Task: estimate the HSE06@PBE result for ZnCs3Br5 (I4/mcm, No. 140) ((001) in-plane biaxial strain of -1.5%).
Answer: calculated smallest direct gap 4.942 eV

Task: estimate the GW (G₀W₀@PBE) result for lithium hexafluoroaurate (#148).
Answer: calculated smallest direct gap 5.464 eV

Q: What does HSE06@PBE give for HfGeO4 (Pmn21) (+1.6% biaxial strain in the (001) plane)?
A: The calculated smallest direct gap is 5.763 eV.

Q: What does rSCAN give for ordered Hf<sub>0.6</sub>Ti<sub>0.4</sub>O<sub>2</sub> (#139)?
A: The calculated smallest direct gap is 1.785 eV.

Q: What does HSE06@PBE give for ordered Cd<sub>0.8</sub>Hg<sub>0.2</sub>S (#186)?
A: The calculated smallest direct gap is 1.569 eV.

Q: What does LDA give for ZnGeO<sub>2</sub> (#8) (on the lattice of SnGeO2)?
A: The calculated smallest direct gap is 0.371 eV.

Q: What does HSE06@PBE give for ordered In<sub>1.5</sub>Al<sub>0.5</sub>O<sub>3</sub> (#146) (+0.8% biaxial strain in the (0001) plane)?
A: The calculated smallest direct gap is 3.070 eV.

Task: estimate the r2SCAN result for CsO<sub>3</sub>Cl (#62) (+2.4% biaxial strain in the (001) plane).
Answer: calculated smallest direct gap 6.149 eV

Q: What does PBEsol give for β-Ga2O3 (C2/m) (+3% biaxial strain in the (100) plane)?
A: The calculated smallest direct gap is 2.093 eV.
As measured, unstrained Ga2O3 (β, C2/m) has a smallest direct gap of 4.9 eV (ARPES).

Task: estimate the PBE result for ordered Mg<sub>0.4</sub>Zn<sub>0.6</sub>S<sub>0.8</sub>Se<sub>0.2</sub> (#160).
Answer: calculated smallest direct gap 1.816 eV

Q: What does HSE06@PBE give for silica (#9)?
A: The calculated smallest direct gap is 7.424 eV.
As measured, SiO2 (P42/mnm) has an optical gap of 8.75 eV (single crystal, 290 K, optical absorption threshold).

Q: What does r2SCAN give for antifluorite rubidium sulfide (#225) (at 3 GPa)?
A: The calculated smallest direct gap is 3.195 eV.